Computed values

r2SCAN gives MgZn4O5 in I-4, #82 a bulk modulus of 144 GPa.
r2SCAN, from the Fermi surface predicts that Cu9Zn5 in R-3m, #166 has a mean plasma frequency of 8.22 eV.
r2SCAN gives NbNi2Zn in P63/mmc, #194 a density of 8.62 g/cm³, an energy above competing phases of 35 meV/atom, a cohesive energy of 4.53 eV/atom and a states at Fermi level of 0.74 per eV per atom.
r2SCAN, without spin-orbit coupling, over all directions gives thortveitite-type indium digermanate in C2/m, #12 a mean electron mass of 0.28 m_e.
Boltzmann equation in r2SCAN gives Cu2ZnSiSe4 in I-4 (temperature: 300) a mean lattice thermal conductivity in r2SCAN at 300 K of 4.8 W/(m K), a lattice thermal conductivity in its worst direction at 300 K by the Boltzmann equation in r2SCAN of 4.75 W/(m K), a ratio of the best direction's lattice thermal conductivity to the worst's at 300 K by the Boltzmann equation in r2SCAN of 1.01, a mean width of the phonons, as a share of their frequency, at 300 K by the Boltzmann equation in r2SCAN of 2.29 % and a share of the lattice thermal conductivity that is tunnelling between modes at 300 K by the Boltzmann equation in r2SCAN of 2.52 %.
r2SCAN+rVV10 gives HgIn2Te4 in P212121, #19 a volume of 35.2 Å³/atom. Experiment gives HgIn2Te4 (I-4) a volume of 33.81 Å³/atom (diffraction).
the bands' velocities (r2SCAN, with PBEsol's spin-orbit correction) predicts that TaMo in Imma, #74 (spin-orbit: if heavy) has a plasma energy in r2SCAN, with any correction for spin-orbit coupling of 6.29 eV.
r2SCAN+rVV10 gives silicon(IV) sulfide in I41/acd, #142 a density of 2.25 g/cm³, an energy above competing phases of -456 meV/atom and a cohesive energy of 4.41 eV/atom. Experimentally, SiS2 (Ibam) has a cohesive energy of 4.21 eV per atom (heats of formation). Experimentally, SiS2 (orthorhombic, Ibam) has a density of 2.04 g/cm³.
r2SCAN gives Ta3Zn3C in Fd-3m, #227 an energy of formation of -0.39 eV/atom.
r2SCAN predicts that ZnAlON in R3m, #160 (temperature: 300, grain: 2) has a lattice thermal conductivity in its best direction at 300 K by the Boltzmann equation in r2SCAN of 52.45 W/(m K), a mean lattice thermal conductivity with one isotope of each element at 300 K by the Boltzmann equation in r2SCAN of 53.79 W/(m K), a share of the heat-carrying phonons' scattering that is by four-phonon collisions at 300 K by the Boltzmann equation in r2SCAN of 5.4 %, a free path beyond which half of the heat is carried at 300 K by the Boltzmann equation in r2SCAN of 87.8 nm, a lattice thermal conductivity along a at 300 K by the Boltzmann equation in r2SCAN of 52.45 W/(m K) and a lattice thermal conductivity along b at 300 K by the Boltzmann equation in r2SCAN of 52.45 W/(m K).
r2SCAN predicts that Ni2Ir in Cmcm has a bulk modulus of 255 GPa.
r2SCAN+rVV10 gives Bi4MnS7 in P-3m1, #164 a largest atomic moment of 4.40 μB, a magnetisation of 0.00 T and a lead of parallel spins over the best other order of -3 meV per magnetic atom.